DFT results

Al2GeS (space group I-42d) / HSE06 / calculated VBM–CBM gap: 1.77 eV
Li2B2S5 (space group Cmcm) / r²SCAN / calculated VBM–CBM gap: 2.81 eV
monoclinic Mg2AsF (space group P21/m, No. 11) / HSE06 / calculated VBM–CBM gap: 0.76 eV
corundum-type In2S3 / GW (G0W0@r2SCAN) / calculated VBM–CBM gap: 1.52 eV; vs expt.: In2S3 (I41/amd): band gap 2.12 eV (powder, optical characterisation)
orthorhombic LaSnBi (space group Cmcm, No. 63) / r²SCAN / calculated VBM–CBM gap: 0.00 eV
orthorhombic Cd2MnTe3 (space group Imm2, No. 44) / HSE06 / calculated VBM–CBM gap: 2.09 eV
monoclinic Sr2CoSi2O7 (space group C2/c, No. 15) / r2SCAN+U / calculated VBM–CBM gap: 3.58 eV
tetragonal LaBi2O4Cl (space group P4/mmm, No. 123) / r²SCAN / calculated VBM–CBM gap: 1.68 eV; vs expt.: LaBi2O4Cl (P21/c): band gap 2.79 eV (powder, optical absorption edge)
hexagonal CaCuAs (space group P63/mmc, No. 194) / r2SCAN+rVV10 / calculated VBM–CBM gap: 0.10 eV
monoclinic K2Ti4O9 (space group C2/m, No. 12) / HSE06 / calculated VBM–CBM gap: 4.92 eV; vs expt.: band gap 3.54 eV (optical absorption edge)
K2BaTa2O7 (space group I4/mmm) / HSE06 / calculated VBM–CBM gap: 3.58 eV
orthorhombic BaPdS2 (space group Cmcm, No. 63) / HSE06 / calculated VBM–CBM gap: 1.50 eV
monoclinic BaBS3 (space group P21/c, No. 14) / r²SCAN / calculated VBM–CBM gap: 2.94 eV
A-type Y2O3 (space group P-3m1) / evGW0 / calculated VBM–CBM gap: 6.57 eV; vs expt.: Y2O3 (cubic, Ia-3): band gap 5.6 eV
orthorhombic Li5AlCl8 (space group Cmmm, No. 65) / HSE06 / calculated VBM–CBM gap: 6.78 eV
ZnV3O7 (space group Pnma) / r2SCANh / calculated VBM–CBM gap: 2.59 eV
monoclinic Li2Sn(OH)6 (space group P21/c, No. 14) / HSE06 / calculated VBM–CBM gap: 5.92 eV
MnC4N4H20Te2 (space group P-1) / HSE06 / calculated VBM–CBM gap: 2.45 eV
orthorhombic La3SbN2 (space group Pmmn, No. 59) / HSE06 / calculated VBM–CBM gap: 0.18 eV
pyrite-type ZnSe2 (space group Pa-3, No. 205) / GW (G0W0@HSE06) / calculated VBM–CBM gap: 1.93 eV
tetragonal Ag2MgSiTe4 (space group I-42m, No. 121) / HSE06 / calculated VBM–CBM gap: 1.43 eV
C6H5N3 (space group P21/m) / r²SCAN / calculated VBM–CBM gap: 2.94 eV
hexagonal YAuS2 (space group P63/mmc, No. 194) / HSE06 / calculated VBM–CBM gap: 2.72 eV
orthorhombic YPd4Au3 (space group Pmma, No. 51) / revTPSS / calculated VBM–CBM gap: 0.00 eV